Computed values

## trigonal ordered WS1.25Se0.75 in P3m1, point defect Cl_{S} (site 4 of 5), 1 in every 15 substituted
MS2 results
calculated widest gap near the Fermi level: 0.438 eV
calculated gap between filled and empty levels: 0.000 eV

## tetragonal BaSrTi2O6 in I4mm, point defect Nb_{Ti}, 1 in every 6 substituted
DFT-PBE results
calculated widest gap near the Fermi level: 1.702 eV
calculated gap between filled and empty levels: 0.000 eV
measured: BaSrTi2O6 (alloy, Pm-3m): band gap = 3.46 eV (film, optical absorption edge)

## rhombohedral Mg2SnSiO6 in R3, point defect Ga_{Sn}, 1 in every 4 substituted
PBE+rVV10L results
calculated widest gap near the Fermi level: 3.814 eV
calculated gap between filled and empty levels: 0.000 eV

## antifluorite Mg2Ge
WC results
calculated widest gap near the Fermi level: 0.306 eV
calculated gap between filled and empty levels: 0.306 eV
measured: band gap = 0.53 eV (300 K, indirect)

## chalcopyrite AgGaSe2
HSE06@PBE results
calculated widest gap near the Fermi level: 1.087 eV
calculated gap between filled and empty levels: 1.087 eV
measured: band gap = 1.8 eV (chalcopyrite, 298 K)

## trigonal ordered In0.5Ga0.5N in P3m1, ε_biaxial = -1%, strain plane (0001) in the ordered-cell basis
PBE+D3 results
remark: doubtful: the k-points may have missed a band edge, or a crossing of bands
calculated widest gap near the Fermi level: 0.460 eV
measured: In0.5Ga0.5N (alloy, wurtzite, P63mc): band gap = 1.75 eV (film, 295 K, optical absorption)

## InGaZnO4 in R3m, neutral O vacancy (next to 1 Ga and 3 In), 28-atom cell
PBE0@PBE results
calculated widest gap near the Fermi level: 1.651 eV
calculated gap between filled and empty levels: 1.466 eV
measured: undoped InGaZnO4 (R-3m): band gap = 3.5 eV (single crystal)

## InGaAl2N4 in P-42m, Zn substituting for Ga, under +1% of biaxial strain in the (001) plane, 1 in 4
DFT-PBE results
calculated widest gap near the Fermi level: 1.785 eV
calculated gap between filled and empty levels: 0.000 eV

## 2H-CuAlO2 in P63/mmc, point defect Hg_{Al}, 1 in every 8 substituted
DFT-HSE06 results
calculated widest gap near the Fermi level: 2.296 eV
calculated gap between filled and empty levels: 0.000 eV
net spin moment of the cell: 0.999 μB
largest spin moment on one atom: 0.115 μB

## monoclinic Ba3Sr3P4O16 in C2/m
HSE06@PBE results
calculated widest gap near the Fermi level: 7.401 eV
calculated gap between filled and empty levels: 7.401 eV

## trigonal Cd2Zn2S3Se in P3m1, neutral point defect Vac_{Zn} (next to 3 S and 1 Se), supercell of 32 atoms
DFT-PBEsol results
calculated widest gap near the Fermi level: 1.082 eV
calculated gap between filled and empty levels: 0.000 eV

## α-GeTe in R3m
DFT-PBEsol results
remark: doubtful: the k-points may have missed a band edge, or a crossing of bands
calculated widest gap near the Fermi level: 0.538 eV
calculated gap between filled and empty levels: 0.538 eV
measured: optical gap = 0.5 eV

## orthorhombic ordered Ge0.5Si0.5O2 in Cmmm, neutral point defect F_{i}, supercell of 24 atoms
r2SCAN+rVV10 results
remark: doubtful
calculated widest gap near the Fermi level: 2.247 eV

## trigonal Cd3SSeTe in P3m1, neutral point defect Vac_{Te} (site 2 of 2), supercell of 36 atoms
HSE06@PBE results
calculated widest gap near the Fermi level: 0.804 eV
calculated gap between filled and empty levels: 0.804 eV

## tetragonal PbTiO3 in P4mm
DFT-HSE06 results
calculated widest gap near the Fermi level: 2.908 eV
calculated gap between filled and empty levels: 2.908 eV

## rhombohedral ordered MoS1.5Se0.5 in R3m, point defect Ga_{Mo} (next to 6 S), 1 in every 8 substituted
DFT (LDA) results
calculated widest gap near the Fermi level: 0.669 eV
calculated gap between filled and empty levels: 0.000 eV
measured: MoS1.5Se0.5 (alloy, P63/mmc): optical gap = 1.79 eV (1 layer, photoluminescence)

## SiGe in P3m1
PBE0 results
calculated widest gap near the Fermi level: 1.843 eV
calculated gap between filled and empty levels: 1.843 eV
measured: Si0.5Ge0.5 (alloy, amorphous): optical gap = 1.43 eV (film, hydrogenated a-Si,Ge:H, about 50 at.% Ge, magnetron sputtered, Tauc plot)

## monoclinic BaS2 in C2/c, neutral point defect Vac_{S}, supercell of 24 atoms
AM05 results
calculated widest gap near the Fermi level: 1.503 eV
calculated gap between filled and empty levels: 1.503 eV
measured: BaS2 (C2/c): band gap = 2.7 eV (film, 295 K, optical transmission)

## Cd5ZnSe6 in R3, Bi substituting for Cd (site 2 of 3), 1 in 10
mBJ results
calculated widest gap near the Fermi level: 1.811 eV
calculated gap between filled and empty levels: 0.273 eV

## rhombohedral ordered SnS1.75Te0.25 in R3m
HSE06@PBE results
calculated widest gap near the Fermi level: 0.815 eV
calculated gap between filled and empty levels: 0.815 eV

## monoclinic HfO2 in P21/c, point defect N_{O} (4-fold site), N doping level: 12.5%
DFT (LDA) results
calculated widest gap near the Fermi level: 3.258 eV
calculated gap between filled and empty levels: 0.000 eV
measured: undoped HfO2 (monoclinic, P21/c): band gap = 5.7 eV

## trigonal ordered Cd0.25Zn0.75S in P3m1, neutral point defect Vac_{S} (site 2 of 4), supercell of 32 atoms
HSE06@PBE results
calculated widest gap near the Fermi level: 2.168 eV
calculated gap between filled and empty levels: 2.168 eV
measured: Cd0.25Zn0.75S (alloy, P63mc): band gap = 3.2 eV (film, optical absorption)

## rhombohedral NaHF2 in R-3m
DFT-HSE06 results
calculated widest gap near the Fermi level: 9.064 eV
calculated gap between filled and empty levels: 9.064 eV

## orthorhombic LiHS in Ama2, neutral point defect Li_{i}, supercell of 48 atoms
DFT-r2SCAN results
calculated widest gap near the Fermi level: 3.739 eV
calculated gap between filled and empty levels: 0.000 eV

## CsAlMo2O8 in P-3m1, neutral Al-on-Mo antisite, 36-atom cell
DFT-r2SCAN results
calculated widest gap near the Fermi level: 3.439 eV
calculated gap between filled and empty levels: 0.813 eV

## hexagonal GaP, point defect C_{P}, 1 in every 18 substituted
PBE+D3(BJ) results
calculated widest gap near the Fermi level: 1.309 eV
calculated gap between filled and empty levels: 0.000 eV
measured: GaP (P63mc): band gap = 2.19 eV (nanostructure, film, 10 K, photoluminescence excitation)

## rhombohedral Ge4SnSiN8 in R3m
DFT-PBEsol results
calculated widest gap near the Fermi level: 1.416 eV
calculated gap between filled and empty levels: 1.416 eV

## monoclinic InGaAlN3 in Cm
SCAN results
calculated widest gap near the Fermi level: 1.526 eV
calculated gap between filled and empty levels: 1.526 eV

## monoclinic ordered Zr0.25Ti0.75O2 in Pm
DFT-HSE06 results
calculated widest gap near the Fermi level: 4.556 eV
calculated gap between filled and empty levels: 4.556 eV

## tetragonal Zn2SiO4 in I-42d
DFT-PBEsol results
calculated widest gap near the Fermi level: 2.770 eV
calculated gap between filled and empty levels: 2.770 eV
measured: Zn2SiO4 (willemite, R-3): band gap = 5.4 eV

## tausonite (SrTiO3), point defect In_{Ti}, In doping level: 14.3%
DFT-PBEsol results
calculated widest gap near the Fermi level: 2.375 eV
calculated gap between filled and empty levels: 0.000 eV
measured: undoped SrTiO3 (Pm-3m): band gap = 3.22 eV

## hexagonal WMoS2Se2 in P-6m2, neutral point defect Se_{S}, supercell of 24 atoms
HSE06@PBE results
calculated widest gap near the Fermi level: 1.269 eV
calculated gap between filled and empty levels: 1.269 eV
measured: WMoS2Se2 (alloy, P63/mmc): optical gap = 1.74 eV (nanostructure, UV-Vis absorbance)